Computed values

trigonal TiRbIO6 (P312) by r2SCAN meta-GGA -> volume 16.3 Å³/atom
orthorhombic SnAg2Se3 (Fdd2) by r²SCAN+rVV10 -> volume 26.3 Å³/atom
YIrZn (P-62m) by r2SCAN meta-GGA -> volume 18.9 Å³/atom
orthorhombic Rh2LaGeN (Cmcm) by r2SCAN meta-GGA -> volume 16.2 Å³/atom
monoclinic Y4Te2SeS4 (C2/m) by r²SCAN+rVV10 -> volume 26.5 Å³/atom
orthorhombic AgBaP3O9 (P212121) by r2SCAN meta-GGA -> volume 14.5 Å³/atom; vs expt.: volume 14.38 Å³/atom (diffraction)
tetragonal Ga4Pt3RhBa2 (P-4m2) by r2SCAN meta-GGA -> volume 20.7 Å³/atom
monoclinic C13H19NO4 (P21) by r²SCAN+rVV10 -> volume 7.9 Å³/atom
Mg3In2Ga4 (C2/c) by r2SCAN meta-GGA -> volume 20.3 Å³/atom
monoclinic Ag5KCl6 (C2/m) by r2SCAN meta-GGA -> volume 22.6 Å³/atom
orthorhombic MnCu2GeS4 (Pmn21) by r2SCAN meta-GGA -> volume 19.0 Å³/atom
orthorhombic In2AgMg2 (Amm2) by r2SCAN meta-GGA -> volume 21.7 Å³/atom
tetragonal InPbKCl4 (I4mm) by r²SCAN+rVV10 -> volume 34.6 Å³/atom
hexagonal GaRhTh (P-62m) by r2SCAN meta-GGA -> volume 20.3 Å³/atom
triclinic CmCl5 (P-1) by r²SCAN+rVV10 -> volume 29.4 Å³/atom
orthorhombic HfBa2SeS3 (Immm) by r²SCAN+rVV10 -> volume 28.4 Å³/atom
HfCu2As2 (P-3m1) by r2SCAN meta-GGA -> volume 16.9 Å³/atom
orthorhombic NpScO4 (Cmmm) by r²SCAN+U -> volume 13.3 Å³/atom
Ca10InNb5O24 (P1) by r2SCAN meta-GGA -> volume 12.7 Å³/atom
CaCoO3 (P21/m) by r²SCAN+U -> volume 10.0 Å³/atom
orthorhombic NdLiGe2 (Pnma) by r2SCAN meta-GGA -> volume 20.7 Å³/atom; vs expt.: volume 20.35 Å³/atom (200 K, diffraction)
hexagonal Au3Ag2Sr (P6/mmm) by r2SCAN meta-GGA -> volume 21.3 Å³/atom
hexagonal PtV2C (P63/mmc) by r2SCAN meta-GGA -> volume 11.7 Å³/atom
monoclinic K3VO8C (Cm) by r2SCAN meta-GGA -> volume 14.8 Å³/atom; vs expt.: volume 15.14 Å³/atom (296 K, diffraction)